Crystal, Symmetry, System, expt., Theory, Remark, Result
Rb2LiYBr6 elpasolite, Fm-3m, -, -, r²SCAN, -, electronic part of the relative permittivity at the r²SCAN level 3.07
cobalt manganese oxide (Co4Mn11O24), Pmn21, -, -, r2SCAN+U, the magnetic order is undecided, magnetization M 0.6 μB per atom
delafossite AgCrO2, R-3m, -, -, r2SCAN+U, -, bulk modulus B 162 GPa
cesium magnesium mercury fluoride (Cs2MgHgF6), Fm-3m, start: r²SCAN, -, G₀W₀@r2SCAN, -, smallest direct energy gap from single-shot GW with r²SCAN orbitals and eigenvalues 6.79 eV; r2SCAN-based G0W0 direct–fundamental gap difference 0.00 eV
BaZn2Sn2, P4/nmm, -, "density = 6.63 g/cm³ (CaBe2Ge2 type, measured density)", r²SCAN, -, calculated density 6.56 g cm⁻³; energy above the convex hull of competing phases -21 meV atom⁻¹; crystal binding energy relative to isolated atoms 2.77 eV/atom; density of states at the Fermi energy 0.25 per eV per atom
alpha-ferrous sulphate, -, -, -, r²SCAN, -, magnetization M 0.0 μB per atom
dysprosium indium nitride (Dy3InN), Pm-3m, -, -, r²SCAN, 4f moments left out, magnetization M 0.0 μB per atom
argentic fluoride, Cmce, -, "AgF2 (alpha-AgF2, Pbca): band gap = 2.2 eV (ceramic, spectroscopic ellipsometry)", r2SCANh, -, calculated bandgap energy 2.0 eV